When In2SeS2 (I41/amd) is calculated with hybrid DFT (HSE06), the theoretical lowest direct bandgap is 1.42 eV and the theoretical band gap in the presence of spin-orbit coupling is 1.28 eV.

We ran r2SCAN+U on BaNiO3 (R-3m) and found that its volume is 12.9 Å3/atom. When BaNiO3 (P63mc) is measured, the volume is 13.20 Å³/atom (diffraction).

We ran DFT (r2SCAN) on TaNbN3 (Pmmn) and found that its bulk modulus B is 342 GPa.

When a (110)-oriented Pb2PdSn3O12 surface (Cmmm) is calculated with r2SCAN+rVV10, the surface formation energy is 1.49 J m-2.